At the hybrid DFT (HSE06) level, ZnAuSb in P63mc (-3% biaxial strain in the (0001) plane) shows a theoretical energy gap of 0.0 eV.
At the SCAN+rVV10 level, NaAuC2 in P4/mmm (+2% biaxial strain in the (001) plane) shows a theoretical energy gap of 1.2 eV.
At the rev-vdW-DF2 level, InGeS3 in C2/m shows a theoretical energy gap of 0.6 eV.
At the hybrid DFT (HSE06) level, YAlSi2 (yttrium aluminum silicide) in P-3m1 shows a theoretical energy gap of 0.0 eV.
At the PBEsol+U level, AuScSe2 (gold scandium selenide) in P3m1 shows a theoretical energy gap of 0.7 eV.
At the WC level, Ge5Si4C in Imm2 (+1% biaxial strain in the (001) plane) shows a theoretical energy gap of 0.0 eV.
At the revTPSS level, SnAg2SSe2 in Cmc21 ([010]–[100] shear strain: +1.12%) (remark: doubtful: the gap is so narrow that the bands may be crossed or inverted) shows a theoretical energy gap of 0.1 eV.
At the TPSSh level, manganese diiodide in C2/m (in the MnAt2 lattice) shows a theoretical energy gap of 2.9 eV. As measured, MnI2 (P-3m1) has a band gap of 4.4 eV (film, 1 layer, scanning tunnelling microscopy and spectroscopy).